Measurements on FeS2 (Pa-3) find a shear modulus of 125.7 GPa (pyrite, single crystal, 298 K), a Young's modulus of 286.8 GPa (pyrite, 298 K, average value), a Poisson's ratio of 0.15 (pyrite, isotropic polycrystalline average), a C11 of 367 GPa (pyrite, single crystal, 298 K) and a C12 of 31 GPa (single crystal, 300 K). We ran r²SCAN+rVV10 on pyrite iron disulphide (Pa-3) and found that its isotropic shear modulus is 149 GPa, its isotropic Young's modulus is 342 GPa, its isotropic Poisson's ratio is 0.148, its elastic constant C11 is 422 GPa, its elastic constant C12 is 31.8 GPa and its elastic constant C13 is 31.8 GPa.

In the lab, CuAl2 (I4/mcm) shows a shear modulus of 41.4 GPa (4.2 K, ultrasonic pulse-echo), a Young's modulus of 109.9 GPa (theta phase, 4.2 K, pulse-echo-overlap ultrasound) and a Poisson's ratio of 0.34 (4.2 K, ultrasonic pulse-echo). We ran r²SCAN+rVV10 on θ-CuAl2 (I4/mcm) and found that its isotropic shear modulus is 44.8 GPa, its isotropic Young's modulus is 119 GPa, its isotropic Poisson's ratio is 0.330, its elastic constant C11 is 200 GPa, its elastic constant C12 is 82.6 GPa and its elastic constant C13 is 68.7 GPa.

When MnB4 (P21/c) is calculated with rVV10, the isotropic shear modulus is 238 GPa, the isotropic Young's modulus is 551 GPa, the isotropic Poisson's ratio is 0.158, the elastic constant C11 is 516 GPa, the elastic constant C12 is 85.9 GPa and the elastic constant C13 is 95.3 GPa.

In experiments on Ti4Ni2O (phase not stated), the Young's modulus is 261.9 GPa (reaction phase in brazed joint, nanoindentation). When η-Ti4Ni2O is calculated with HSEsol, the isotropic shear modulus is 115 GPa, the isotropic Young's modulus is 288 GPa, the isotropic Poisson's ratio is 0.258, the elastic constant C11 is 343 GPa, the elastic constant C12 is 126 GPa and the elastic constant C13 is 126 GPa.

When orthorhombic gadolinium ferrite is calculated with r²SCAN+D4, the isotropic shear modulus is 85.8 GPa, the isotropic Young's modulus is 224 GPa, the isotropic Poisson's ratio is 0.306, the elastic constant C11 is 293 GPa, the elastic constant C12 is 147 GPa and the elastic constant C13 is 148 GPa.

When NH4Cl (P-43m) is calculated with vdW-DF2, the isotropic shear modulus is 12.9 GPa, the isotropic Young's modulus is 32.9 GPa, the isotropic Poisson's ratio is 0.276, the elastic constant C11 is 45.0 GPa, the elastic constant C12 is 14.2 GPa and the elastic constant C13 is 14.2 GPa.

As measured, BeAl2O4 (Pnma) has a shear modulus of 160 GPa (chrysoberyl, single crystal, 298 K, isotropic average), a Young's modulus of 446 GPa and a Poisson's ratio of 0.3. When beryllium aluminium oxide (Pnma) is calculated with rVV10, the isotropic shear modulus is 144 GPa, the isotropic Young's modulus is 353 GPa, the isotropic Poisson's ratio is 0.223, the elastic constant C11 is 398 GPa, the elastic constant C12 is 115 GPa and the elastic constant C13 is 97.6 GPa.

We ran r²SCAN+D3 on α-tristrontium phosphate and found that its isotropic shear modulus is 53.2 GPa, its isotropic Young's modulus is 136 GPa, its isotropic Poisson's ratio is 0.276, its elastic constant C11 is 167 GPa, its elastic constant C12 is 66.9 GPa and its elastic constant C13 is 58.1 GPa.

We ran BLYP on beta-lithium metagallate and found that its isotropic shear modulus is 48.9 GPa, its isotropic Young's modulus is 122 GPa, its isotropic Poisson's ratio is 0.250, its elastic constant C11 is 164 GPa, its elastic constant C12 is 58.2 GPa and its elastic constant C13 is 42.6 GPa.

In the lab, HoVO4 (I41/amd) shows a C11 of 246.4 GPa. We ran LAK on zircon-type holmium vanadate and found that its isotropic shear modulus is 53.5 GPa, its isotropic Young's modulus is 143 GPa, its isotropic Poisson's ratio is 0.334, its elastic constant C11 is 253 GPa, its elastic constant C12 is 56.4 GPa and its elastic constant C13 is 92.9 GPa.

When AgI (P63mc) is measured, the shear modulus is 4.4 GPa (β), the Young's modulus is 12 GPa (β), the Poisson's ratio is 0.4 (β), the C11 is 29.3 GPa (wurtzite, 298 K), the C12 is 21.3 GPa (wurtzite, 298 K) and the C13 is 19.6 GPa (wurtzite, 298 K). We ran HSE06+D3 on beta-AgI (P63mc) and found that its isotropic shear modulus is 3.98 GPa, its isotropic Young's modulus is 11.5 GPa, its isotropic Poisson's ratio is 0.442, its elastic constant C11 is 37.4 GPa, its elastic constant C12 is 30.7 GPa and its elastic constant C13 is 28.5 GPa.

When MgAl2O4 (Fd-3m) is measured, the shear modulus is 108.3 GPa (spinel, 298 K), the Young's modulus is 271 GPa (cubic, 293 K, polycrystal average from single-crystal data), the Poisson's ratio is 0.26 (spinel, polycrystal, 293 K), the C11 is 282.9 GPa (spinel, 293 K) and the C12 is 159.79 GPa (spinel, single crystal, 298 K, adiabatic, synthetic crystal, Brillouin scattering). When magnesium aluminium oxide spinel is calculated with PBE0, the isotropic shear modulus is 107 GPa, the isotropic Young's modulus is 272 GPa, the isotropic Poisson's ratio is 0.275, the elastic constant C11 is 284 GPa, the elastic constant C12 is 161 GPa and the elastic constant C13 is 161 GPa.